{"compound": "Sr2SnO4", "space_group": "Cmce", "system": "Fe substituting for Sn, 1 in 4", "method": "HSE06", "calculated largest Eg near the Fermi energy [eV]": 1.639, "calculated energy gap between occupied and unoccupied states [eV]": 1.639, "total spin moment ms of the cell [Bohr magnetons]": 4, "highest spin moment of any atom [Bohr magnetons]": 3.491, "experiment": "undoped Sr2SnO4 (Cmce): optical gap = 4.6 eV (roughly, at an unstated temperature, by optical absorption)"}
{"compound": "Ba2 Cu2 O3", "system": "(100) thin film, thickness: approx. 13 Å, indexing: ordered cell, substitution: Ca for outermost Ba", "method": "HSE06", "electron affinity [eV]": 1.99}
{"compound": "hexagonal YGaO3", "space_group": "P63cm", "system": "cadmium on the yttrium site (site 1 of 2), substituted fraction x = 1/6", "method": "TASK", "total spin moment ms of the cell [Bohr magnetons]": 1, "highest spin moment of any atom [Bohr magnetons]": 0.119}
{"compound": "orthorhombic Sb2Se3", "space_group": "Pnma", "system": "isolated sheet, number of layers: 2", "method": "LDA", "electron affinity [eV]": 4.60, "experiment": "Sb2Se3 (Pnma): electron affinity = 4.15 eV"}